At the DFT-PBEsol level, AgAsSe2 in P-1 shows a K$_0$ of 22 GPa.
At the r2SCAN+rVV10 level, PbSn$_2$Te$_4$ in No. 166 shows a K$_0$ of 38 GPa.
According to DFT (r2SCAN), Ni4Cu4GaAl7 in P-43m has a K$_0$ of 159 GPa.
According to r2SCAN+rVV10, NbReO$_6$ in No. 2 has a K$_0$ of 78 GPa.
According to r2SCAN+rVV10, Ta$_3$Te$_2$ in No. 12 has a K$_0$ of 50 GPa.
According to DFT (r2SCAN), K$_3$TiS$_3$ in No. 64 has a K$_0$ of 24 GPa.
At the DFT-PBEsol level, Zr2ON2 in C2/c shows a K$_0$ of 208 GPa.
At the DFT-PBEsol level, Ni2MnGa in Fm-3m shows a K$_0$ of 183 GPa. In the lab, it shows a bulk modulus of 133 GPa.
According to r2SCAN+rVV10, Mg$_3$S$_8$ in No. 148 has a K$_0$ of 45 GPa.
At the DFT (r2SCAN) level, Sc$_4$NbC$_4$ in No. 12 shows a K$_0$ of 146 GPa.
At the DFT (r2SCAN) level, Sc$_2$HfTiIr$_4$ in No. 123 shows a K$_0$ of 194 GPa.
At the DFT-PBEsol level, KY$_4$In$_2$N$_3$ in No. 166 shows a K$_0$ of 71 GPa.
According to DFT (r2SCAN), Mo$_2$GaN in No. 187 has a K$_0$ of 249 GPa.
According to DFT (r2SCAN), PbPa$_2$O$_6$ in No. 139 has a K$_0$ of 180 GPa.
According to DFT (r2SCAN), Zr9N10 in P63/mmc has a K$_0$ of 234 GPa.
At the DFT (r2SCAN) level, CdZn$_3$Sn$_4$N$_8$ in No. 81 shows a K$_0$ of 146 GPa.